First-principles data

La3TeS2 (space group P-3m1)
functional: r2SCAN
G: 36 GPa
elastic modulus (E): 93 GPa

palladium zinc antimonide Pd9ZnSb2 (space group P4/mmm), (113) surface
functional: r2SCAN
electron work function: 4.7 eV

Sm2Ti2O7 (space group Fd-3m)
functional: r2SCAN
mass per unit volume: 6.31 g/cm3
formation energy with respect to competing phases: 28 meV/atom

CsErFeSe3 (space group Cmcm), (011) surface
functional: r2SCAN
surface energy γ: 0.4 J/m²

Ti5Co6Cu intermetallic (space group P-3m1)
functional: r2SCAN
G: 82 GPa
elastic modulus (E): 211 GPa

tin tantalum oxide SnTa2O6 (space group C2/c)
functional: r2SCAN
cell volume per atom: 13 Å3/atom
observed: SnTa2O6 (Cc): volume = 12.85 Å³/atom (diffraction)

gold indium gallium selenide Au3InGa2Se6 (space group I-4)
functional: HSE06+D3
computed Eg^dir: 0.23 eV
computed electronic band gap Eg with SOC included: 0.17 eV
mass per unit volume: 7.45 g/cm3
formation energy with respect to competing phases: 84 meV/atom

layered perovskite Ca2Nb2O7 (space group P2_1), C_O defect
functional: the study of a defect (r2SCAN, along one configuration coordinate)
full width at half-maximum (FWHM) of the defect-related PL band at 300 K: 0.79 eV
defect electron-phonon coupling strength (Huang-Rhys S): 12.7